Computed values

TaTiBa₂O₆ [P4/mmm, No. 123] | MACE-MPA-0 (machine-learned potential) (remark: without LO-TO splitting) | maximum zone-center phonon frequency (no LO-TO splitting): 485 cm^-1
SiCO₄ [Cc, No. 9] | LAK (remark: doubtful) | directional harmonic mean hole mass ⟨1/m_h*⟩⁻¹: 3.711 m0
Cr₂Ag₆O₈BrCl [P4mm, No. 99], -3% uniaxial strain parallel to [100] | PET-MAD-S 1.6+D3(BJ) (machine-learned potential) | energy relative to the unstrained structure: 2.583 meV atom⁻¹ | stress along the uniaxial loading direction (positive for tension): -1.742 GPa
SnTa₃S₆ [P6₃/mcm, No. 193], biaxially strained by -0.8% in the (11-20) plane | GGA-PBEsol (remark: doubtful) | average DOS within approximately ±0.4 eV of the Fermi level: 0.257 states/eV per atom
NbTaSb₂ [Imm2, No. 44] | BLYP (remark: doubtful: it includes the strain energy of another functional's geometry) | E_f: 0.16 eV per atom
cubic SrF₂ | GW (G₀W₀@PBE) | calculated energy band gap: 10.22 eV
Pb₃Ba [R-3m, No. 166] | GGA-PBEsol | average DOS within approximately ±0.4 eV of the Fermi level: 0.508 states/eV per atom
Sc2InN3 [P-3m1] | GGA-PBEsol | cell volume per atom: 11.6 Å3/atom
InYH₆O₆ [P-6, No. 174] | HSE06 | calculated minimum direct band gap: 4.777 eV
SrMgTi2O6 [I4mm] | revPBE (remark: doubtful: it includes the strain energy of another functional's geometry) | E_f: -2.90 eV per atom
Mo₃P [I-42m, No. 121], -1.5% uniaxial strain parallel to [001] | PET-OMat-S (machine-learned potential) | cell volume per atom: 14.5 Å3/atom [expt.: unstrained Mo3P (I-42m): volume 14.46 Å³/atom (173 K, diffraction)]
InSe, nanosheet, +1% in-plane biaxial strain | GGA-PBE | VBM depth below vacuum: 5.89 eV
PHF₂ [P2₁2₁2₁, No. 19], biaxially strained by -2% in the (001) plane | PBE0@PBE | calculated minimum direct band gap: 4.767 eV
PbMnSe2 [I41/amd] | SevenNet-0 (machine-learned potential) | E_f: -0.47 eV per atom
Hf₃C₂ [P6₃/mmc, No. 194] | LDA | average DOS within approximately ±0.2 eV of the Fermi level: 0.257 states/eV per atom
VHfO₄ [Cmmm, No. 65], +2.25% strain along the [001] axis, no transverse cell relaxation | GGA-PBE | average DOS within approximately ±0.2 eV of the Fermi level: 0.428 states/eV per atom | near-E_F spin polarization: 100 % | largest local spin magnetic moment μ_spin: 1.035 Bohr magnetons | energy relative to the unstrained structure: 7.035 meV atom⁻¹ | stress along the uniaxial loading direction (positive for tension): 8.707 GPa